Eu2Te4O11 (C2/c): theory against experiment

### Volume
| source | value | notes |
|---|---|---|
| r2SCAN meta-GGA | 15.08 Å³/atom | calculated |
| experiment | 14.77 Å³/atom | diffraction |